Calculated properties

r2SCAN meta-GGA gives Bi2Hf31Ti11O88 in P1 an enthalpy of formation of -3.5 eV/atom. r2SCAN+rVV10 gives CdSHCl in P6_3mc a conduction-band density of states effective mass of 0.33 m_e, a hole density-of-states effective mass of 4.66 m_e, a closest approach in energy of the next band to the lowest conduction band in the vicinity of the CBM of 1.20 eV, a smallest principal value of the conduction-band effective mass tensor of 0.31 m_e, a maximum directional electron effective mass of 0.39 m_e and an energy of the lowest opposite-spin conduction state above the conduction band minimum of 0.00 eV. an estimate of Ce³⁺'s light (r2SCAN+U ΔSCF and a learned potential's force constants, scaled to measurement) gives Ta4Ca3O12F2 in R-3m an est. Ce(III) 5d-to-4f transition energy in emission of 3.38 eV. DFT (PBEsol) predicts that Sc2Ni2Cu5 in C2/m has an enthalpy of formation of -0.3 eV/atom. r2SCAN meta-GGA gives the (100) facet of WScBaKO6 in F-43m an ionization potential (IP) of 4.3 eV. r2SCAN meta-GGA predicts that the (0001) facet of Mo6C5 in P6_3/mmc (slab: large) has a r2SCAN Ead(H2O) of -0.64 eV, a r2SCAN Ead(NH3) of -0.99 eV and an adsorption energy of H2O relative to that of NH3 at the r²SCAN level of 0.35 eV. r2SCAN meta-GGA gives Al4NiFe4Mn in R3m a largest site-resolved magnetic moment of 3.31 μ_B, a spontaneous magnetization of 1.22 T, an absolute spin polarisation at the Fermi level of 50 % and a magnetic energy difference ΔE = E_other − EFM (lowest-energy other order) of 13 meV per magnetic atom. r2SCAN+rVV10 gives lime (CaO) an average volume per atom of 14 Å^3/atom. Experiment gives it a volume of 13.95 Å³/atom (298 K, diffraction).